Simulation summary

According to vdW-DF2, LiI (P-3m1) (-1% uniaxial strain along [1-100]) (remark: without LO-TO splitting) has a top zone-centre optical mode of 280 cm^-1. Experimentally, LiI (Fm-3m) has a highest zone-centre phonon of 144 cm⁻¹ (film, far-infrared transmission).
According to HSE06, Pt2AuCu5 (I4/mmm, tetragonal) has a computed electronic band gap of 0.0 eV.
At the TM level, NbRhCo4 (F-43m) shows a computed electronic band gap of 0.0 eV.
At the PBEsol level, SrCa3Ag6In2 (Pm, monoclinic) shows a longitudinal wave velocity of the polycrystalline aggregate of 3.502 km/s, a shear sound speed (polycrystalline) of 1.673 km/s and a Debye characteristic temperature from elastic data of 194.8 K.
At the PBE0 level, Hg2Zn3S5 (R3m, rhombohedral) (+2% axial strain along [11-20] at fixed cross-section) shows a computed electronic band gap of 2.2 eV.
At the PBEsol level, RbLiTeBr6 (P312) shows an elastic tensor component C33 of 11.74 GPa, an elastic tensor component C44 of 5.25 GPa, a ν (Hill average) of 0.317, a longitudinal wave velocity of the polycrystalline aggregate of 2.193 km/s, a shear sound speed (polycrystalline) of 1.135 km/s and a Debye characteristic temperature from elastic data of 114.9 K.
According to PBEsol, Sr2BiNbO6 (C2/m) has a shear sound speed (polycrystalline) of 2.781 km/s and a Debye characteristic temperature from elastic data of 380.1 K.
At the MACE-MPA-0 (machine-learned potential) level, Pb5Se3Te2 (Immm, orthorhombic) (2 GPa) shows a V/N of 31 Å³ per atom.
At the r2SCAN level, HfCuZn6 (P4/mmm, tetragonal) (remark: without LO-TO splitting) shows a top zone-centre optical mode of 209 cm^-1.
According to PBEsol, Ge2MgS2Te (P3m1, trigonal) (remark: without LO-TO splitting) has a top zone-centre optical mode of 270 cm^-1.
At the HSE06 level, Cd2Zn2S3Te (P3m1) shows a V/N of 25 Å³ per atom.
According to PBEsol, MgZn2WAs4 (I-42m) has a mean density of states in a window of roughly ±0.2 eV centred on EF of 0.111 states/eV per atom, a shear modulus (VRH average) of 15.21 GPa, a Hill Young's modulus EH of 42.24 GPa, an elastic tensor component C11 of 83.63 GPa, an elastic tensor component C12 of 52.59 GPa and an elastic tensor component C13 of 53.80 GPa.